First-principles data

[DFT-HSE06] monoclinic Ag3Ir2LiO6 (C2/m): highest spin magnetic moment among all atomic sites = 0.604 μB
[DFT-r2SCAN] Na4FeO3 (Cc): highest spin magnetic moment among all atomic sites = 3.490 μB
[DFT-r2SCAN] CuF2, 2D slab, constrained to the AgF2 lattice: highest spin magnetic moment among all atomic sites = 0.752 μB
[PBE+U] Ruddlesden-Popper Al2Gd2O7Sr: highest spin magnetic moment among all atomic sites = 6.840 μB
[DFT-r2SCAN] orthorhombic BFeHgO4 (Ccc2): highest spin magnetic moment among all atomic sites = 3.980 μB
[WC] cubic AlFe2Ta (Fm-3m), constrained to the CrFe2Al lattice: highest spin magnetic moment among all atomic sites = 0.000 μB
[WC] Te2V, 2D slab, constrained to the CrTe2 lattice: highest spin magnetic moment among all atomic sites = 0.932 μB
[RPBE] tetragonal Ag2CeSi2 (I4/mmm): highest spin magnetic moment among all atomic sites = 0.561 μB; vs observed: ordered moment = 0.93 μB (for Ce)
[DFT-PBE] hexagonal C8Co3Hf6Ta (P6/mmm): highest spin magnetic moment among all atomic sites = 0.940 μB
[DFT-HSE06] WReS3Se (P3m1): highest spin magnetic moment among all atomic sites = 0.611 μB
[DFT-PBE] Ti2NiAl3 (P63/mmc): highest spin magnetic moment among all atomic sites = 0.000 μB
[RPBE] orthorhombic LiMnO2 (Fddd), (001) in-plane biaxial strain of -1.5%: highest spin magnetic moment among all atomic sites = 3.369 μB; vs observed: unstrained LiMnO2 (Pmmn): ordered moment = 3.69 μB (for Mn, 11 K, neutron powder diffraction)
[PBE+U] orthorhombic CuFeO4V (C222_1): highest spin magnetic moment among all atomic sites = 3.720 μB
[PBE+U] orthorhombic C2EuIr2 (Fddd): highest spin magnetic moment among all atomic sites = 6.710 μB
[PBE+U] trigonal Nb2O9Sr3V (P-3m1): highest spin magnetic moment among all atomic sites = 2.380 μB
[DFT-HSE06] ClCrO, 2D slab: highest spin magnetic moment among all atomic sites = 2.931 μB